PdTe2 (palladium ditelluride) (P-3m1)
functional: PET-MAD-S 1.6 (machine-learned potential)
average volume per atom: 25 Å3/atom
experimental value: volume 23.90 Å³/atom (113 K, diffraction)

Ga3InN4 (Pm)
functional: GFN1-xTB (tight binding)
average volume per atom: 14 Å3/atom

c-boron nitride
functional: DFT-PBE
average volume per atom: 6 Å3/atom
experimental value: volume 5.91 Å³/atom (diffraction)

Pd2NiCo3Fe3 (P31m)
functional: PET-OMat-S (machine-learned potential)
average volume per atom: 12 Å3/atom

Ga2SeS (P-6m2)
functional: PBEsol+D3(BJ)
average volume per atom: 22 Å3/atom

SnSiGe2 (I-42d)
functional: PET-OMat-S (machine-learned potential)
average volume per atom: 26 Å3/atom

GaInPAs (P3m1)
functional: PET-OMat-S (machine-learned potential)
average volume per atom: 25 Å3/atom

In6Al2Te7S (Amm2)
functional: DFT-PBE
average volume per atom: 32 Å3/atom

NbTaAs2O10 (P4mm)
functional: DFT (LDA)
average volume per atom: 12 Å3/atom

SrHBr (P4/nmm)
functional: DFT-PBEsol
average volume per atom: 21 Å3/atom
experimental value: volume 21.99 Å³/atom (diffraction)

4H-zinc selenide
functional: DFT-PBEsol
average volume per atom: 22 Å3/atom
experimental value: ZnSe (F-43m): volume 22.76 Å³/atom (diffraction)

antifluorite Mg2Sn (Fm-3m)
functional: DFT-PBEsol
average volume per atom: 26 Å3/atom
experimental value: volume 25.80 Å³/atom (diffraction)

HfTiV2O8 (Pm)
functional: SevenNet-l3i5 (machine-learned potential)
average volume per atom: 18 Å3/atom

HfTiO4 (Pmc21)
functional: DFT-PBEsol
average volume per atom: 18 Å3/atom

GeSiO4 (Cc)
functional: PET-MAD-S 1.6 (machine-learned potential)
average volume per atom: 15 Å3/atom

Hf2S (dihafnium sulfide) (P63/mmc)
functional: SevenNet-0 (machine-learned potential)
average volume per atom: 20 Å3/atom

cubic strontium hafnate
functional: PBEsol+U
average volume per atom: 14 Å3/atom

WNb3O8 (C2/m)
functional: DFT-PBE
average volume per atom: 12 Å3/atom

ZrHf3CN3 (Cm)
functional: DFT-PBE
average volume per atom: 12 Å3/atom

InSc2N3 (P-3m1)
functional: DFT-PBEsol
average volume per atom: 12 Å3/atom

MoReS4 (C2/m)
functional: PBE+D3(BJ)
average volume per atom: 17 Å3/atom

SbBN2 (R3m)
functional: MACE-MPA-0 (machine-learned potential)
average volume per atom: 11 Å3/atom

Sn2LaKO6 (P4/mmm)
functional: SevenNet-0 (machine-learned potential)
average volume per atom: 14 Å3/atom

B6AsP2Sb3 (P31m)
functional: DFT-PBEsol
average volume per atom: 15 Å3/atom

Ga4P3As (Amm2)
functional: DFT-PBEsol
average volume per atom: 21 Å3/atom

Ga2AsSb (P3m1)
functional: PET-OMAD-S (machine-learned potential)
average volume per atom: 26 Å3/atom

Sn3Si (Imm2)
functional: GFN1-xTB (tight binding)
average volume per atom: 31 Å3/atom

SnCdBr4 (C2/m)
functional: DFT (LDA)
average volume per atom: 29 Å3/atom

HfC (P63mc)
functional: DFT-PBEsol
average volume per atom: 14 Å3/atom

MoGe (P213)
functional: PET-OMAD-S (machine-learned potential)
average volume per atom: 15 Å3/atom

Zr3Si3N8 (R-3m)
functional: DFT-PBEsol
average volume per atom: 11 Å3/atom

Pt4CoRu2Ge2Si2 (P3m1)
functional: DFT-PBEsol
average volume per atom: 15 Å3/atom